{"compound": "Pt2Ni2CuRu3", "space_group": "Fmmm", "system": "-1% isotropic strain within the (001) plane", "method": "DFT-PBEsol", "density of states within about 0.2 eV of the Fermi energy [states/eV per atom]": 1.488, "strain-induced change in total energy [meV atom⁻¹]": 2.574, "average in-plane stress (tensile positive) [GPa]": -3.471}
{"compound": "Li2RhO2F", "space_group": "P-3m1", "method": "DFT-PBEsol", "remark": "without LO-TO splitting", "ω_max(Γ) [cm^-1]": 576}
{"compound": "ZrPd5", "space_group": "Cmmm", "method": "DFT-PBEsol", "remark": "without LO-TO splitting", "ω_max(Γ) [cm^-1]": 205}
{"compound": "AsNS2F6", "space_group": "C2/m", "system": "at 0.5 GPa", "method": "r2SCAN+D3(BJ)", "cell length a [Å]": 9.330, "lattice constant b [Å]": 6.242, "lattice constant c [Å]": 5.164, "crystal density [g cm⁻³]": 2.949, "average distance from each atom to its closest neighbor [Å]": 1.664, "shortest center-to-vertex distance in the As coordination polyhedron [Å]": 1.736, "measured": "AsNS2F6 (C2/m): a = 9.554, b = 6.597, c = 5.302 Å (single crystal, 293 K, single-crystal X-ray diffraction, on the paper's own axes); AsNS2F6 (monoclinic, C2/m) at ambient pressure: density 2.66 g/cm³ (single crystal, 293 K, X-ray density, X-ray diffraction)"}
{"compound": "W4C3", "space_group": "Cmmm", "system": "using the V4C3 cell parameters", "method": "DFT-PBEsol", "resistivity ρ at 300 K [μΩ-cm]": 24}
{"compound": "Rb2SrMgBi2", "space_group": "P-4m2", "method": "PBE0", "remark": "without LO-TO splitting", "ω_max(Γ) [cm^-1]": 180}
{"compound": "LiInO2", "space_group": "I-42d", "method": "DFT-r2SCAN", "remark": "doubtful: two programs disagree under PBEsol", "lattice constant c [Å]": 9.714}
{"compound": "Ba2SrMgO", "space_group": "P4/mmm", "method": "vdW-DF", "aggregate shear-wave velocity V_S [km/s]": 2.081, "Θ_D (elastic) [K]": 212.8}
{"compound": "NbO-type MoN", "method": "DFT (LDA)", "computed band-gap energy [eV]": 0.0, "measured": "MoN (phase not stated): band gap 0 eV (a metal, no gap)"}
{"compound": "YAu2Al", "space_group": "Fm-3m", "method": "DFT-PBEsol", "remark": "doubtful", "Fermi velocity averaged over the Fermi surface [10⁵ m/s]": 7.871}
{"compound": "Pb5C4Ge", "space_group": "I-4m2", "method": "r2SCAN+rVV10", "remark": "doubtful: it includes the strain energy of another functional's geometry", "E_form [eV per atom]": 1.2}
{"compound": "Sr4GeS5", "space_group": "I4/mmm", "method": "DFT-HSE06", "computed smallest valence-to-conduction band gap at the same k-point [eV]": 1.839}
{"compound": "ZnS", "space_group": "P3m1", "system": "+1.8% shear, axes [0001] and [1-100]", "method": "TASK", "computed band-gap energy [eV]": 3.8, "measured": "unstrained ZnS (phase not stated): band gap 3.67 eV (direct)"}
{"compound": "In2Te5", "space_group": "I4/m", "method": "DFT-r2SCAN", "remark": "doubtful: two programs disagree under PBEsol", "direction-averaged lattice contribution to the thermal conductivity at 300 K [W m⁻¹ K⁻¹]": 2.210, "in-plane (⊥ c) lattice thermal conductivity at 300 K [W m⁻¹ K⁻¹]": 1.881, "κ_L,c(300 K) [W m⁻¹ K⁻¹]": 2.870, "average lattice thermal conductivity of the isotopically pure crystal at 300 K [W m⁻¹ K⁻¹]": 2.233, "measured": "In2Te5 (C2/c): thermal conductivity 0.411 W/(m K) (along c, 300 K, less the electrons' part, PPMS two-probe thermal transport), thermal conductivity 0.916 W/(m K) (in the basal plane, 300 K, less the electrons' part, PPMS two-probe thermal transport)"}
{"compound": "Sr2CaPbS4", "space_group": "P2/m", "method": "mBEEF", "E_form [eV per atom]": -1.9}
{"compound": "Co2NiAl", "space_group": "P4/mmm", "system": "at 12 GPa", "method": "EAM (force field)", "remark": "doubtful: it relaxed to a cell whose proportions differ from the given one's by over 8%", "softest optical mode frequency at q = 0 (negative if unstable) [cm^-1]": 205.2}
{"compound": "SrSF", "space_group": "C2/m", "method": "PET-MAD-S 1.6 (machine-learned potential)", "bulk modulus B_0 [GPa]": 43}
{"compound": "Be2MgHgSe4", "space_group": "I-4", "method": "DFT-PBEsol", "bulk modulus B_0 [GPa]": 63}
{"compound": "Ag4Au4SeS3", "space_group": "Cm", "method": "DFT-HSE06", "highest Γ-point phonon frequency of the simulation cell [cm^-1]": 319.3}
{"compound": "CaLaPdAu", "space_group": "Amm2", "system": "using the CaLaPdCu cell parameters", "method": "HSEsol", "computed band-gap energy [eV]": 0.0}
{"compound": "CaYB2O6", "space_group": "R-3", "method": "rMS-RPBEl", "E_form [eV per atom]": -2.6}
{"compound": "CdGaSbSe", "space_group": "R3m", "method": "SevenNet-l3i5 (machine-learned potential)", "C44 [GPa]": 14.44, "Voigt-Reuss-Hill Poisson ratio ν_VRH": 0.317, "longitudinal wave speed c_L in a polycrystal [km/s]": 3.338, "aggregate shear-wave velocity V_S [km/s]": 1.729, "Θ_D (elastic) [K]": 185.7}
{"compound": "ScMoN3", "space_group": "Cmcm", "system": "using the YMoN3 cell parameters", "method": "DFT-PBEsol", "remark": "without LO-TO splitting", "ω_max(Γ) [cm^-1]": 859}
{"compound": "ordered Mg0.5Hg0.5S", "space_group": "Pmn2_1", "method": "MN15-L", "electron band mass [m_0]": 0.22}